GW (G0W0@PBE) gives rock salt PbSe [Fm-3m, No. 225] (at 2 GPa) a calculated min. direct gap of 0.213 eV. When PbSe (rocksalt, Fm-3m) at ambient pressure is measured, the smallest direct gap is 0.29 eV (300 K, direct).

DFT-PBEsol gives rock salt HfN (under uniaxial strain of +1.6% in the [110] direction) a mean atomic volume of 11 Å³/atom. Measurements on unstrained HfN (Fm-3m) find a volume of 11.53 Å³/atom (diffraction).

GW (G0W0@PBE) predicts that rock salt CaS [Fm-3m, No. 225] has a calculated electronic band gap of 4.1 eV. Measurements on it find a band gap of 4.43 eV.

DFT-PBEsol gives AlNbC [R3m] a lowest Γ-point phonon frequency excluding acoustic modes (imaginary reported as negative) of 266.3 1/cm, a basal-plane ρe-ph at 300 K of 14.63 μΩ cm, a c-axis ρe-ph at 300 K of 24.07 μΩ cm, an electron-phonon coupling constant λ of 0.251 and an electronic MFP λe (T = 300 K) of 11.97 nm.

DFT-PBEsol gives ordered AlAs0.5Sb0.5 [P-4m2, No. 115] an incompressibility of 62 GPa.

DFT (LDA) predicts that HfZrCN [P3m1] has a mean atomic volume of 12 Å³/atom.

rSCAN predicts that 3C-SiC [F-43m, No. 216] (under uniaxial strain of +1% in the [110] direction) has a direction-averaged hole mass mh (harmonic mean) of 0.463 m_e. In the lab, unstrained SiC (3C, F-43m) shows a hole mass of 0.45 m_e.

DFT-PBEsol gives Cr3Si-type Nb3Rh a mean atomic volume of 17 Å³/atom. Experimentally, it has a volume of 16.73 Å³/atom (diffraction).